{"formula": "rutile-type PdF2", "sg": "P42/mnm", "case": "(001) surface, 6.9 Å film", "xc": "PBE", "computed band gap Eg [eV]": 0.00}
{"formula": "4H-carborundum", "experiment": "band gap 3.26 eV (4H, indirect)", "xc": "HSE06@PBE", "computed band gap Eg [eV]": 3.18}
{"formula": "Ga2BAs3 (11-20) surface", "sg": "P3m1", "case": "3.9 Å thick film", "xc": "PBE+D3(BJ)", "computed band gap Eg [eV]": 1.66}
{"formula": "MgPbSSe (11-20) surface", "sg": "R3m", "case": "6.1 Å thick film", "xc": "HSE06", "computed band gap Eg [eV]": 1.40}
{"formula": "Al5P4As", "sg": "I-4", "xc": "PBE", "computed band gap Eg [eV]": 1.58}
{"formula": "InGaAlN3 (001) surface", "sg": "P21", "case": "14.6 Å thick film", "xc": "HSE06@PBE", "computed band gap Eg [eV]": 2.94}
{"formula": "BaZnAsF (100) surface", "sg": "P4/nmm", "case": "6.3 Å thick film", "xc": "GLLB-SC", "computed band gap Eg [eV]": 1.58}
{"formula": "WC-type chromium monocarbide (11-20) surface", "case": "8.0 Å thick film", "xc": "optB88-vdW", "remark": "doubtful", "computed band gap Eg [eV]": 0.00}
{"formula": "Ga2S3 (digallium trisulfide)", "sg": "Imm2", "case": "(100) surface plane, 3.6 Å thick film", "experiment": "bulk Ga2S3 (α): optical gap 3.42 eV (77 K)", "xc": "PBEsol+D3", "computed band gap Eg [eV]": 2.64}
{"formula": "SiO2 (silicon(IV) oxide)", "sg": "I-4", "case": "(110) surface plane, 18.5 Å thick film", "experiment": "bulk SiO2 (phase not stated): band gap 9.0 eV (300 K)", "xc": "LDA", "computed band gap Eg [eV]": 3.83}
{"formula": "M'-yttrium orthotantalate (010) surface", "sg": "P2/c", "case": "5.4 Å thick film", "experiment": "YTaO4 (P2/c): optical gap 5.1 eV (at an unstated temperature, from absorption and luminescence, on a powder)", "xc": "PBEsol", "computed band gap Eg [eV]": 4.66}
{"formula": "Al2S3 (aluminium sulphide)", "sg": "R-3c", "case": "(10-11) surface plane, 7.5 Å thick film", "experiment": "bulk Al2S3 (wurtzite): band gap 4.1 eV (298 K)", "xc": "PBE", "computed band gap Eg [eV]": 2.69}
{"formula": "hcp copper (0001) surface", "sg": "P63/mmc", "case": "16.6 Å thick film", "experiment": "bulk Cu (Fm-3m): band gap 0 eV (a metal, no gap)", "xc": "LDA", "computed band gap Eg [eV]": 0.00}
{"formula": "CaF2 (calcium difluoride)", "sg": "Fm-3m", "case": "(111) surface plane, 6.4 Å thick film", "experiment": "bulk CaF2 (Fm-3m): band gap 11.8 eV", "xc": "LDA", "computed band gap Eg [eV]": 6.48}
{"formula": "WMoTe4", "sg": "Pmn21", "case": "two-dimensional crystal, 1L", "xc": "rev-vdW-DF2", "computed band gap Eg [eV]": 0.00}
{"formula": "CdCN2 (cadmium carbodiimide)", "sg": "C2/m", "xc": "PBEsol", "computed band gap Eg [eV]": 2.27}